Relaxed structures from a DFT study of interstitial Pt in PbSe (Fm-3m)

They can include metastable forms and reference structures, such as a clean host or a free molecule. Learned potentials proposed many of the starting structures, and made any amorphous part.

A periodic cell (Pb27PtSe27, charge +2), relaxed in r2SCAN+rVV10 with forces of up to 0.15 eV/Å left:
55
Lattice="9.2109 0 -9.2109 0 9.2109 -9.2109 9.2109 9.2109 0" pbc="T T T"
Se 12.115 12.384 -15.541
Pb 9.22 6.259 -15.375
Pb 12.262 9.263 -15.378
Pb 15.348 18.378 -15.376
Se 9.238 9.285 -15.348
Pb 12.314 15.376 -15.336
Se 15.362 15.426 -15.347
Pt 13.831 12.648 -13.823
Se 9.263 6.171 -12.286
Pb 12.3 6.193 -12.302
Pb 9.152 9.15 -12.301
Se 6.138 9.301 -12.298
Pb 15.35 9.274 -12.292
Se 9.221 12.338 -12.287
Se 12.3 15.423 -12.282
Pb 15.326 15.393 -12.325
Pb 12.271 18.378 -12.302
Se 12.255 9.254 -12.233
Se 15.55 12.393 -12.106
Pb 11.988 12.091 -11.996
Pb 6.14 9.148 -9.29
Se 9.23 3.128 -9.214
Se 6.148 6.171 -9.171
Pb 9.216 6.199 -9.223
Se 12.302 6.166 -9.244
Pb 3.064 6.257 -9.209
Pb 15.362 6.257 -9.226
Pb 12.266 9.136 -9.178
Pb 18.409 9.241 -9.238
Se 3.087 9.281 -9.199
Se 9.228 9.287 -9.211
Se 15.361 9.282 -9.217
Se 6.148 12.334 -9.214
Pb 9.207 12.333 -9.229
Se 12.296 12.333 -9.213
Se 9.226 15.385 -9.208
Pb 6.149 3.11 -9.131
Pb 6.452 12.075 -6.454
Pb 9.13 3.108 -6.158
Se 3.06 6.209 -6.16
Pb 9.262 9.141 -6.177
Se 6.202 9.255 -6.181
Pb 3.08 3.068 -6.14
Se 6.058 3.172 -6.051
Pb 6.126 6.196 -6.136
Se 9.187 6.172 -6.131
Se 12.316 9.283 -6.125
Se 9.223 12.342 -6.143
Se 3.179 3.167 -3.167
Pb 0.101 3.113 -3.083
Pb 6.137 3.093 -3.088
Pb 9.206 6.259 -3.072
Se 9.218 9.285 -3.075
Se 6.178 6.222 -3.043
Pb 3.07 3.108 -0.103

A periodic cell (Pb27PtSe27), relaxed in r2SCAN+rVV10 with forces of up to 0.12 eV/Å left:
55
Lattice="9.2109 0 -9.2109 0 9.2109 -9.2109 9.2109 9.2109 0" pbc="T T T"
Se 9.213 9.203 -15.355
Pb 12.286 9.216 -15.35
Pb 9.217 12.273 -15.351
Se 12.293 12.266 -15.35
Se 15.355 15.335 -15.349
Pt 13.782 13.864 -13.797
Se 9.28 6.138 -12.286
Se 12.279 9.128 -12.28
Pb 9.218 9.212 -12.295
Pb 15.351 9.22 -12.284
Se 6.143 9.293 -12.283
Se 9.133 12.272 -12.293
Se 15.348 12.27 -12.295
Se 12.278 15.358 -12.269
Pb 6.266 6.277 -12.163
Pb 12.159 12.167 -12.156
Se 12.285 6.138 -9.283
Se 6.134 12.269 -9.286
Pb 9.213 0.007 -9.211
Se 9.21 3.075 -9.213
Pb 3.058 6.135 -9.194
Se 6.138 6.135 -9.15
Pb 9.21 6.125 -9.214
Se 3.068 9.203 -9.211
Pb 6.128 9.212 -9.206
Se 9.212 9.208 -9.213
Pb 12.289 9.208 -9.216
Se 15.36 9.204 -9.216
Pb 3.077 12.276 -9.208
Pb 9.21 12.279 -9.208
Pb 15.351 12.273 -9.217
Se 9.211 15.365 -9.213
Se 12.29 12.27 -9.128
Pb 12.152 6.269 -6.272
Se 6.181 3.016 -6.179
Se 3.049 6.174 -6.165
Pb 6.251 12.179 -6.246
Pb 9.224 15.347 -6.155
Pb 3.097 3.104 -6.115
Pb 6.127 6.106 -6.129
Se 9.145 6.135 -6.14
Se 6.147 9.129 -6.148
Pb 9.208 9.21 -6.136
Pb 15.348 9.205 -6.143
Se 12.285 9.29 -6.143
Se 9.294 12.27 -6.137
Pb 3.073 0.003 -3.076
Pb 6.12 3.106 -3.091
Pb 3.082 6.109 -3.086
Pb 9.193 6.139 -3.059
Se 9.21 9.205 -3.065
Pb 9.207 12.275 -3.074
Se 3.037 3.022 -3.035
Se 6.164 6.173 -3.048
Pb 6.155 6.139 -0.015

A periodic cell (Pb27PtSe27, charge -1, atomic moments summing to 0.5 μB), relaxed in r2SCAN+rVV10:
55
Lattice="9.2109 0 -9.2109 0 9.2109 -9.2109 9.2109 9.2109 0" pbc="T T T"
Se 12.264 12.224 -15.374
Se 15.402 15.339 -15.41
Pb 15.36 18.397 -15.363
Se 9.215 9.221 -15.345
Pt 13.793 13.837 -13.809
Se 9.279 6.138 -12.283
Se 12.284 9.126 -12.282
Pb 9.208 9.206 -12.287
Se 6.135 9.286 -12.289
Se 15.372 12.224 -12.266
Se 9.123 12.278 -12.286
Pb 12.274 18.399 -12.276
Pb 6.26 6.257 -12.168
Pb 12.161 12.186 -12.161
Se 12.22 15.348 -12.227
Se 12.287 6.139 -9.283
Se 6.139 12.276 -9.294
Pb 9.214 0.006 -9.211
Pb 6.147 3.069 -9.213
Se 9.213 3.086 -9.212
Pb 9.212 6.145 -9.211
Pb 3.061 6.153 -9.203
Se 3.079 9.223 -9.207
Pb 6.139 9.207 -9.215
Se 9.216 9.238 -9.209
Pb 12.287 9.207 -9.213
Se 15.354 9.221 -9.214
Pb 9.213 12.289 -9.205
Se 9.213 15.373 -9.212
Se 6.141 6.137 -9.15
Se 12.29 12.277 -9.126
Pb 12.158 6.259 -6.265
Se 6.173 3.001 -6.175
Pb 0.008 6.154 -6.155
Se 3.052 6.16 -6.16
Pb 6.25 12.198 -6.248
Pb 3.099 3.106 -6.113
Pb 9.206 3.073 -6.139
Pb 6.116 6.104 -6.117
Se 9.142 6.136 -6.137
Se 6.141 9.127 -6.141
Pb 3.071 9.198 -6.141
Pb 9.21 9.208 -6.137
Se 12.292 9.29 -6.133
Se 9.295 12.277 -6.133
Pb 0.002 3.069 -3.066
Pb 6.112 3.109 -3.099
Pb 3.096 6.104 -3.097
Se 6.157 6.161 -3.056
Pb 9.197 6.156 -3.059
Pb 6.141 9.2 -3.071
Se 9.209 9.221 -3.069
Se 3.036 3.005 -3.04
Pb 3.077 3.074 -0.006
Pb 6.156 6.155 -0.014

A periodic cell (Pb27PtSe27, charge +1, atomic moments summing to 0.7 μB), relaxed in r2SCAN+rVV10 with forces of up to 0.10 eV/Å left:
55
Lattice="9.2109 0 -9.2109 0 9.2109 -9.2109 9.2109 9.2109 0" pbc="T T T"
Se 12.132 12.334 -15.503
Pb 9.224 6.229 -15.391
Pb 12.274 9.26 -15.359
Se 15.419 15.402 -15.379
Se 9.258 9.264 -15.331
Pb 12.294 15.321 -15.338
Pt 13.85 12.502 -13.786
Pb 15.249 15.303 -12.383
Se 9.236 6.169 -12.261
Pb 12.245 6.186 -12.305
Pb 9.119 9.149 -12.316
Se 6.141 9.234 -12.284
Pb 15.284 9.26 -12.346
Se 9.14 12.324 -12.261
Se 12.255 9.24 -12.203
Se 12.257 15.405 -12.214
Se 15.566 12.314 -12.074
Pb 11.945 12.165 -11.94
Pb 15.32 6.228 -9.281
Pb 6.104 9.151 -9.306
Se 6.16 12.321 -9.279
Se 9.235 3.114 -9.192
Pb 3.031 6.234 -9.198
Se 6.162 6.169 -9.188
Pb 9.175 6.159 -9.246
Se 12.306 6.171 -9.182
Pb 12.239 9.149 -9.181
Pb 18.384 9.245 -9.249
Se 3.094 9.265 -9.163
Se 9.232 9.268 -9.191
Se 15.374 9.261 -9.202
Pb 9.194 12.32 -9.222
Se 9.234 15.387 -9.192
Pb 6.114 3.099 -9.125
Se 12.297 12.325 -9.119
Pb 6.485 12.161 -6.478
Pb 6.118 6.186 -6.175
Pb 9.241 9.15 -6.182
Se 6.221 9.239 -6.171
Pb 15.338 9.156 -6.188
Pb 3.126 3.066 -6.081
Se 6.111 3.125 -6.077
Pb 9.138 3.099 -6.14
Se 3.109 6.194 -6.106
Se 9.24 6.173 -6.117
Se 12.332 9.237 -6.093
Se 9.302 12.325 -6.124
Pb 0.089 3.099 -3.099
Se 3.135 3.126 -3.098
Pb 6.074 3.063 -3.132
Se 6.157 6.196 -3.059
Pb 9.143 6.229 -3.1
Pb 12.232 9.157 -3.083
Se 9.22 9.264 -3.05
Pb 3.072 3.1 -0.074

A periodic cell (Pb27PtSe27, charge +2), relaxed in r2SCAN+rVV10 with forces of up to 0.20 eV/Å left:
55
Lattice="9.2109 0 -9.2109 0 9.2109 -9.2109 9.2109 9.2109 0" pbc="T T T"
Pb 9.219 12.2 -15.357
Se 12.244 12.291 -15.41
Se 15.319 15.338 -15.39
Se 9.143 9.179 -15.346
Pb 18.064 15.317 -15.054
Se 9.184 6.121 -12.305
Se 6.114 9.175 -12.324
Se 12.256 9.182 -12.333
Pb 12.298 12.184 -12.334
Pb 6.153 12.258 -12.289
Se 9.184 12.291 -12.32
Se 15.327 12.295 -12.323
Se 12.269 15.34 -12.333
Pb 15.342 15.345 -12.325
Pb 12.267 6.145 -12.227
Pb 9.234 9.294 -12.239
Pb 12.598 15.332 -9.591
Se 9.012 15.309 -9.444
Se 6.129 6.128 -9.26
Se 3.096 9.181 -9.301
Se 6.115 12.293 -9.256
Se 12.3 12.309 -9.302
Se 9.199 3.028 -9.24
Pb 9.229 6.108 -9.201
Se 12.161 6.138 -9.154
Pb 15.241 6.132 -9.239
Se 9.194 9.164 -9.245
Se 15.322 9.169 -9.25
Pb 6.205 9.303 -9.21
Pb 12.308 9.292 -9.208
Pb 3.082 12.195 -9.225
Pb 15.402 12.167 -9.226
Pb 9.254 12.29 -9.187
Pb 0.081 9.143 -9.147
Pt 10.717 15.368 -7.721
Se 9.29 6.132 -6.27
Se 6.11 3.088 -6.188
Pb 6.231 6.138 -6.163
Pb 12.238 6.155 -6.201
Pb 3.078 9.195 -6.157
Se 6.109 9.174 -6.186
Se 12.247 9.214 -6.197
Pb 12.265 12.325 -6.182
Pb 6.136 0.095 -6.123
Pb 9.237 9.271 -6.129
Pb 6.11 12.177 -6.143
Se 9.141 12.301 -6.138
Se 3.241 6.153 -6.01
Pb 9.198 6.131 -3.189
Pb 3.103 0.099 -3.101
Se 3.042 3.091 -3.123
Se 6.118 6.13 -3.115
Pb 6.175 9.224 -3.057
Se 9.188 9.168 -3.114
Pb 9.217 12.168 -3.039

A periodic cell (Pb27PtSe27, charge +2), relaxed in r2SCAN+rVV10 with forces of up to 0.23 eV/Å left:
55
Lattice="9.2109 0 -9.2109 0 9.2109 -9.2109 9.2109 9.2109 0" pbc="T T T"
Se 12.11 12.376 -15.524
Pb 9.212 6.239 -15.363
Pb 12.271 9.246 -15.362
Pb 15.338 18.371 -15.358
Se 9.226 9.258 -15.349
Pb 12.3 15.369 -15.332
Se 15.359 15.428 -15.346
Pt 13.826 12.532 -13.821
Se 9.237 6.15 -12.281
Pb 12.294 6.189 -12.303
Pb 9.159 9.12 -12.282
Se 6.136 9.286 -12.285
Pb 15.341 9.254 -12.29
Se 9.212 12.325 -12.28
Pb 15.311 15.372 -12.321
Se 12.285 15.45 -12.27
Pb 12.273 18.395 -12.293
Se 12.237 9.242 -12.227
Se 15.538 12.384 -12.102
Pb 11.994 12.088 -11.987
Pb 6.137 9.109 -9.261
Se 9.22 3.103 -9.206
Se 6.142 6.133 -9.179
Se 12.291 6.149 -9.218
Pb 3.054 6.245 -9.21
Pb 9.206 6.176 -9.215
Pb 15.351 6.237 -9.221
Pb 12.261 9.118 -9.176
Se 3.074 9.268 -9.192
Se 9.215 9.268 -9.209
Se 15.357 9.252 -9.218
Se 6.146 12.309 -9.209
Pb 9.213 12.309 -9.217
Se 12.289 12.329 -9.204
Se 9.215 15.354 -9.205
Pb 6.138 3.071 -9.116
Pb 6.444 12.066 -6.441
Pb 9.244 9.112 -6.16
Se 6.192 9.224 -6.182
Pb 3.094 3.062 -6.123
Pb 9.117 3.072 -6.143
Se 9.194 6.139 -6.131
Se 3.062 6.212 -6.146
Pb 6.116 6.171 -6.128
Se 12.293 9.278 -6.129
Se 9.22 12.32 -6.138
Se 6.045 3.162 -6.04
Se 3.177 3.183 -3.17
Pb 0.097 3.086 -3.081
Pb 6.116 3.082 -3.098
Pb 9.204 6.247 -3.063
Se 9.2 9.269 -3.066
Se 6.163 6.222 -3.047
Pb 3.071 3.082 -0.1
Pb 9.199 9.197 -0.011

A periodic cell (Pb27PtSe27, charge +1, atomic moments summing to 0.7 μB), relaxed in r2SCAN+rVV10 with forces of up to 0.12 eV/Å left:
55
Lattice="9.2109 0 -9.2109 0 9.2109 -9.2109 9.2109 9.2109 0" pbc="T T T"
Pb 12.319 12.276 -18.362
Pb 12.255 9.208 -15.368
Se 9.242 9.183 -15.296
Se 12.335 12.295 -15.306
Pb 15.349 12.319 -15.332
Pb 18.368 15.318 -15.338
Se 15.335 15.433 -15.301
Pb 15.021 15.693 -12.441
Pb 9.195 9.29 -12.282
Pb 12.2 12.286 -12.274
Se 9.407 6.324 -12.236
Se 12.323 9.223 -12.241
Se 6.191 9.316 -12.228
Se 15.199 12.116 -12.245
Se 9.195 12.315 -12.21
Se 12.225 15.342 -12.235
Pt 7.694 4.614 -11.989
Pb 6.217 3.149 -9.279
Pb 9.136 6.063 -9.28
Pb 3.042 6.149 -9.177
Se 12.337 6.149 -9.171
Pb 15.348 6.167 -9.201
Pb 0.007 9.171 -9.162
Se 3.131 9.224 -9.174
Se 9.262 9.188 -9.184
Pb 12.277 9.211 -9.238
Pb 6.136 9.266 -9.167
Se 15.414 9.252 -9.179
Se 6.211 12.314 -9.159
Pb 9.235 12.252 -9.191
Se 12.354 12.294 -9.183
Se 9.315 3.016 -9.14
Se 6.164 6.216 -9.15
Se 9.273 15.335 -9.147
Pb 9.198 3.037 -6.199
Pb 12.2 6.149 -6.231
Pb 6.096 6.189 -6.232
Pb 9.19 9.14 -6.233
Pb 15.322 9.281 -6.229
Pb 12.317 12.276 -6.227
Se 6.18 3.125 -6.105
Se 3.089 6.149 -6.084
Se 9.225 6.111 -6.088
Se 12.313 9.223 -6.083
Se 6.178 9.267 -6.082
Se 9.282 12.223 -6.101
Pb 9.552 11.939 -3.234
Pb 6.183 3.109 -3.105
Pb 3.152 6.138 -3.081
Pb 9.173 6.094 -3.103
Pb 6.13 9.135 -3.079
Pb 12.265 9.193 -3.074
Se 3.174 3.09 -3.024
Se 6.208 6.109 -3
Se 9.241 9.104 -3.024

A periodic cell (Pb27PtSe27, charge +1, atomic moments summing to 0.7 μB), relaxed in r2SCAN+rVV10:
55
Lattice="9.2109 0 -9.2109 0 9.2109 -9.2109 9.2109 9.2109 0" pbc="T T T"
Pb 12.278 9.226 -15.366
Pb 18.367 15.317 -15.362
Pb 12.377 15.358 -15.381
Pb 15.364 18.357 -15.38
Se 9.227 9.104 -15.337
Pb 9.571 11.939 -15.283
Se 12.408 12.314 -15.349
Se 15.399 15.348 -15.339
Pb 6.144 6.188 -12.254
Se 12.313 9.222 -12.282
Se 6.171 9.261 -12.29
Se 9.29 12.217 -12.285
Se 15.408 12.328 -12.277
Se 12.297 15.361 -12.279
Pb 9.257 3.041 -12.193
Se 9.23 6.104 -12.24
Pb 12.244 6.16 -12.233
Pb 9.221 9.16 -12.218
Pb 15.352 9.281 -12.238
Pb 12.346 12.287 -12.204
Pb 15.295 6.186 -9.297
Pb 6.11 9.271 -9.292
Pb 12.204 15.363 -9.304
Se 9.239 3.002 -9.201
Pb 6.169 3.13 -9.174
Pb 9.104 6.064 -9.151
Se 6.071 6.22 -9.206
Se 12.267 6.151 -9.196
Se 3.069 9.221 -9.189
Se 9.206 9.178 -9.189
Pb 12.254 9.216 -9.228
Se 15.357 9.262 -9.196
Pb 9.201 12.244 -9.249
Se 6.142 12.33 -9.226
Se 12.291 12.287 -9.202
Se 9.182 15.325 -9.203
Pt 7.714 4.643 -6.239
Pb 5.797 6.509 -6.161
Pb 9.2 9.326 -6.151
Se 9.2 12.328 -6.151
Pb 6.203 12.352 -6.153
Se 6.002 2.934 -6.144
Se 2.967 6.143 -6.128
Se 9.412 6.349 -6.116
Se 12.306 9.228 -6.133
Se 6.167 9.352 -6.13
Pb 12.211 12.307 -6.145
Se 3.118 3.077 -3.083
Pb 6.197 3.129 -3.119
Pb 9.173 6.103 -3.127
Se 6.131 6.216 -3.081
Se 9.236 9.175 -3.075
Pb 12.287 9.215 -3.085
Pb 3.095 3.071 -0.064
Pb 9.195 9.158 -0.063

A periodic cell (Pb27PtSe27), relaxed in r2SCAN+rVV10:
55
Lattice="9.2109 0 -9.2109 0 9.2109 -9.2109 9.2109 9.2109 0" pbc="T T T"
Se 12.469 12.273 -15.511
Pb 9.211 6.182 -15.37
Se 9.19 9.188 -15.398
Pb 12.245 9.288 -15.295
Pb 12.223 15.283 -15.302
Se 15.37 15.363 -15.346
Pb 15.319 18.374 -15.347
Pt 10.763 12.246 -13.808
Pb 9.331 9.354 -12.359
Pb 9.283 15.331 -12.354
Pb 9.247 3.122 -12.29
Pb 6.219 6.235 -12.309
Se 9.26 6.25 -12.286
Pb 12.31 6.192 -12.281
Pb 3.116 9.215 -12.284
Se 6.181 9.241 -12.281
Se 15.491 12.31 -12.306
Se 12.362 9.19 -12.234
Se 12.359 15.404 -12.231
Se 9.068 12.34 -12.103
Pb 12.652 12.348 -11.937
Se 9.262 3.1 -9.32
Pb 9.226 6.223 -9.272
Pb 6.155 3.084 -9.212
Se 6.17 6.128 -9.205
Pb 3.069 6.215 -9.174
Se 12.314 6.152 -9.194
Pb 15.359 6.174 -9.224
Se 3.1 9.223 -9.205
Pb 6.164 9.207 -9.22
Se 9.235 9.238 -9.211
Pb 12.299 9.171 -9.172
Se 15.379 9.251 -9.208
Se 6.167 12.296 -9.207
Se 9.237 15.376 -9.213
Pb 9.22 12.298 -9.11
Se 12.276 12.292 -9.101
Pb 8.887 3.083 -6.484
Se 9.192 6.188 -6.179
Pb 9.226 9.204 -6.159
Pb 3.079 3.076 -6.128
Se 6.049 3.083 -6.109
Se 3.09 6.197 -6.12
Pb 6.103 6.208 -6.146
Se 6.162 9.227 -6.145
Se 12.298 9.156 -6.132
Pb 6.254 12.291 -6.146
Se 9.291 12.301 -6.082
Se 3.04 3.078 -3.119
Pb 6.075 3.1 -3.06
Se 6.181 6.165 -3.057
Pb 6.226 9.192 -3.086
Se 9.253 9.203 -3.084
Pb 3.104 3.084 -0.09
Pb 9.241 9.179 -0.061

A periodic cell (Pb27PtSe27), relaxed in r2SCAN+rVV10 with forces of up to 0.11 eV/Å left:
55
Lattice="9.2109 0 -9.2109 0 9.2109 -9.2109 9.2109 9.2109 0" pbc="T T T"
Pb 9.218 9.218 -18.401
Se 9.177 9.172 -15.412
Se 12.22 12.148 -15.41
Se 15.491 15.33 -15.433
Pb 9.288 6.192 -15.263
Pb 6.211 9.185 -15.339
Pb 12.243 9.151 -15.31
Pb 9.273 12.18 -15.316
Pb 12.639 15.024 -15.119
Se 9.171 6.136 -12.295
Se 12.217 9.139 -12.308
Se 6.06 9.168 -12.322
Se 15.292 12.238 -12.34
Se 9.153 12.276 -12.331
Se 12.248 15.258 -12.258
Pb 9.274 15.378 -12.27
Pb 12.272 18.372 -12.279
Pb 9.248 3.108 -12.177
Pb 6.228 6.128 -12.179
Pb 9.22 9.236 -12.218
Pb 15.323 9.198 -12.193
Pb 12.317 12.203 -12.179
Pb 6.181 12.264 -12.242
Se 12.284 6.048 -9.294
Se 6.098 6.101 -9.265
Se 3.003 9.168 -9.263
Se 9.111 9.263 -9.299
Se 6.082 12.239 -9.262
Se 9.166 15.342 -9.283
Se 9.162 3.061 -9.245
Pb 3.117 6.111 -9.169
Pb 6.134 9.194 -9.231
Se 15.285 9.18 -9.25
Pb 3.109 12.228 -9.196
Se 12.224 12.224 -9.248
Pb 9.251 12.33 -9.204
Pb 6.224 15.343 -9.209
Pb 6.184 3.06 -9.144
Pb 9.335 6.239 -9.088
Pb 12.234 9.122 -9.114
Pt 10.691 7.597 -6.532
Se 6.083 3.036 -6.186
Se 8.997 5.901 -6.166
Se 3.039 6.117 -6.207
Se 5.983 9.168 -6.194
Se 12.385 9.32 -6.172
Se 9.173 12.397 -6.201
Pb 3.094 3.119 -6.105
Pb 6.065 6.148 -6.095
Pb 6.193 12.294 -6.11
Pb 8.876 9.512 -5.968
Se 3.011 2.994 -3.122
Se 6.091 6.097 -3.122
Se 9.125 9.228 -3.078
Pb 3.136 6.089 -2.988

A periodic cell (Pb27PtSe27, charge -1, atomic moments summing to 0.4 μB), relaxed in r2SCAN+rVV10:
55
Lattice="9.2109 0 -9.2109 0 9.2109 -9.2109 9.2109 9.2109 0" pbc="T T T"
Pb 15.342 12.291 -15.365
Pb 12.28 15.322 -15.372
Se 15.333 15.306 -15.372
Pb 18.333 15.359 -15.39
Pb 15.361 18.33 -15.354
Se 9.216 9.241 -15.329
Pb 12.251 9.184 -15.301
Se 12.274 12.247 -15.33
Pb 9.203 12.258 -15.33
Pb 15.318 15.349 -12.368
Pb 9.234 3.113 -12.252
Pb 12.245 6.146 -12.272
Pb 9.212 9.219 -12.283
Se 6.156 9.253 -12.275
Pb 6.161 12.266 -12.291
Se 9.227 12.282 -12.264
Pb 12.284 12.284 -12.273
Se 15.369 12.308 -12.299
Se 9.261 6.16 -12.236
Pb 3.104 9.22 -12.233
Se 12.284 9.232 -12.243
Se 12.332 15.359 -12.233
Se 6.215 6.106 -9.343
Pb 15.378 12.2 -9.279
Pb 12.211 15.343 -9.279
Se 9.234 3.074 -9.196
Pb 9.202 6.147 -9.239
Se 12.326 6.115 -9.159
Pb 0.042 9.226 -9.194
Se 3.109 9.2 -9.18
Pb 6.188 9.175 -9.227
Se 9.245 9.226 -9.209
Pb 12.317 9.197 -9.192
Se 15.388 9.184 -9.178
Se 6.161 12.239 -9.223
Pb 3.087 12.256 -9.189
Pb 9.218 12.292 -9.213
Se 12.303 12.255 -9.189
Se 9.25 15.358 -9.162
Pb 5.734 5.758 -6.528
Pb 9.297 9.242 -6.179
Se 6.05 9.321 -6.202
Se 6.151 2.898 -6.142
Se 2.913 6.123 -6.053
Se 9.304 6.079 -6.133
Se 12.357 9.193 -6.108
Pb 12.219 12.211 -6.11
Se 9.197 12.319 -6.124
Pt 7.338 7.423 -5.173
Se 6.157 6.133 -3.053
Pb 9.182 6.191 -3.102
Pb 6.175 9.192 -3.066
Se 3.091 3.07 -3.047
Se 9.285 9.297 -2.995
Pb 6.107 6.099 -0.073

A periodic cell (Pb27PtSe27, charge +1, atomic moments summing to 0.8 μB), relaxed in r2SCAN+rVV10:
55
Lattice="9.2109 0 -9.2109 0 9.2109 -9.2109 9.2109 9.2109 0" pbc="T T T"
Pb 15.292 12.301 -15.396
Pb 12.329 15.319 -15.385
Se 15.365 15.329 -15.421
Pb 18.352 15.319 -15.365
Pb 15.334 18.358 -15.376
Se 9.181 9.115 -15.256
Pb 12.213 9.184 -15.316
Pb 9.15 12.152 -15.335
Se 12.29 12.263 -15.304
Pb 15.328 15.363 -12.376
Pb 12.231 6.151 -12.289
Pb 9.212 9.21 -12.257
Pb 15.369 9.258 -12.272
Pb 12.244 12.277 -12.311
Se 15.397 12.334 -12.273
Pb 9.196 3.087 -12.24
Se 9.281 6.141 -12.21
Pb 3.092 9.228 -12.223
Se 12.304 9.236 -12.231
Se 6.177 9.259 -12.245
Se 9.252 12.272 -12.221
Se 12.35 15.373 -12.236
Se 6.191 6.134 -9.348
Pb 15.32 12.221 -9.324
Pb 9.171 12.284 -9.258
Pb 12.188 15.346 -9.303
Pb 9.211 0.011 -9.207
Pb 12.236 3.046 -9.225
Pb 9.171 6.14 -9.22
Se 12.316 6.139 -9.162
Se 3.111 9.2 -9.163
Pb 6.145 9.194 -9.229
Pb 12.285 9.211 -9.236
Se 15.389 9.189 -9.168
Se 6.173 12.272 -9.192
Se 12.32 12.29 -9.156
Se 9.24 3.076 -9.139
Se 9.244 9.206 -9.128
Se 9.228 15.351 -9.137
Pb 5.745 5.77 -6.533
Pb 9.389 9.358 -6.213
Pb 12.201 12.242 -6.151
Se 6.165 2.918 -6.116
Se 9.341 5.906 -6.099
Se 2.917 6.138 -6.059
Se 12.328 9.175 -6.09
Se 6.032 9.257 -6.083
Se 9.206 12.285 -6.076
Pt 7.57 7.434 -5.373
Se 6.228 6.215 -3.2
Pb 6.129 3.066 -3.112
Pb 9.221 6.17 -3.054
Se 3.12 3.091 -3.028
Se 9.289 9.26 -2.958
Pb 6.08 6.114 -0.127

A periodic cell (Pb27PtSe27, charge +2), relaxed in r2SCAN+rVV10 with forces of up to 0.13 eV/Å left:
55
Lattice="9.2109 0 -9.2109 0 9.2109 -9.2109 9.2109 9.2109 0" pbc="T T T"
Se 12.11 12.356 -15.539
Pb 9.238 6.27 -15.376
Se 9.241 9.285 -15.354
Pb 12.283 9.277 -15.367
Se 15.394 15.41 -15.375
Pb 15.349 18.377 -15.38
Pb 12.322 15.362 -15.325
Pt 13.831 12.48 -13.817
Se 9.242 6.164 -12.285
Pb 12.29 6.226 -12.3
Pb 9.15 9.145 -12.304
Se 6.135 9.284 -12.3
Pb 15.328 9.287 -12.316
Se 9.216 12.332 -12.28
Se 12.273 15.41 -12.254
Pb 15.312 15.371 -12.333
Pb 12.264 18.376 -12.299
Se 12.246 9.286 -12.23
Se 15.552 12.361 -12.094
Pb 11.965 12.173 -11.962
Pb 6.134 9.146 -9.286
Se 9.226 3.122 -9.213
Se 6.154 6.163 -9.194
Pb 9.211 6.201 -9.227
Se 12.301 6.164 -9.224
Pb 3.064 6.273 -9.198
Pb 15.361 6.273 -9.243
Pb 12.265 9.143 -9.182
Pb 18.409 9.234 -9.244
Se 3.085 9.284 -9.196
Se 9.225 9.287 -9.213
Se 15.365 9.285 -9.22
Se 6.154 12.33 -9.22
Pb 9.214 12.33 -9.22
Se 12.29 12.335 -9.207
Se 9.228 15.379 -9.211
Pb 6.149 3.111 -9.119
Pb 6.478 12.173 -6.471
Pb 9.125 3.109 -6.155
Pb 9.255 9.143 -6.175
Se 6.209 9.284 -6.19
Pb 3.103 3.086 -6.123
Se 3.083 6.199 -6.143
Pb 6.136 6.223 -6.145
Se 9.213 6.166 -6.136
Se 12.317 9.271 -6.122
Se 9.233 12.335 -6.147
Se 6.055 3.157 -6.047
Se 3.18 3.158 -3.169
Pb 0.102 3.111 -3.082
Pb 6.123 3.107 -3.104
Se 6.161 6.21 -3.065
Pb 9.192 6.275 -3.076
Se 9.214 9.286 -3.075
Pb 3.072 3.108 -0.103

A periodic cell (Pb27PtSe27, charge +2), relaxed in r2SCAN+rVV10:
55
Lattice="9.2109 0 -9.2109 0 9.2109 -9.2109 9.2109 9.2109 0" pbc="T T T"
Pb 12.242 12.221 -18.377
Se 8.999 9.012 -15.378
Pt 10.735 10.693 -15.357
Se 15.363 15.334 -15.364
Se 12.462 12.4 -15.345
Pb 9.283 9.26 -12.373
Pb 6.175 6.134 -12.308
Se 9.258 6.171 -12.313
Se 12.39 9.13 -12.315
Se 6.197 9.21 -12.322
Pb 12.302 12.235 -12.306
Se 15.39 12.272 -12.315
Se 9.217 12.352 -12.321
Se 12.32 15.294 -12.303
Pb 9.251 3.101 -12.238
Pb 3.122 9.151 -12.203
Pb 6.149 12.284 -12.216
Pb 9.235 15.418 -12.222
Pb 9.19 6.181 -9.329
Pb 6.156 9.189 -9.323
Pb 12.262 9.161 -9.278
Pb 9.19 12.322 -9.317
Pb 15.296 12.281 -9.322
Pb 12.276 15.267 -9.296
Pb 9.216 0.032 -9.206
Se 9.143 3.135 -9.199
Se 6.135 6.135 -9.207
Se 12.278 6.092 -9.205
Se 3.104 9.122 -9.2
Se 9.215 9.25 -9.243
Se 15.351 9.207 -9.206
Se 12.248 12.224 -9.201
Se 6.114 12.269 -9.203
Se 9.217 15.391 -9.208
Se 6.117 3.028 -6.164
Pb 8.899 3.419 -6.188
Se 3.083 6.03 -6.15
Pb 6.139 6.114 -6.17
Pb 9.244 9.232 -6.198
Se 12.194 9.238 -6.151
Pb 15.246 9.189 -6.169
Pb 6.232 12.274 -6.158
Pb 9.21 15.245 -6.178
Se 9.22 6.214 -6.145
Pb 12.286 6.184 -6.143
Pb 3.399 8.811 -6.128
Se 6.177 9.206 -6.139
Se 9.292 12.198 -6.146
Pb 12.253 12.224 -6.12
Se 3.103 3.01 -3.066
Se 6.185 6.131 -3.099
Se 9.283 9.248 -3.102
Pb 3.109 6.074 -2.998
Pb 6.23 9.191 -2.989
Pb 6.134 6.137 -0.029
